How well do first-principles methods describe LiZnPO4·H2O (Pca21)?

Volume: calculated: r2SCAN 10.3 Å³/atom | measured: 10.40 Å³/atom (293 K, diffraction)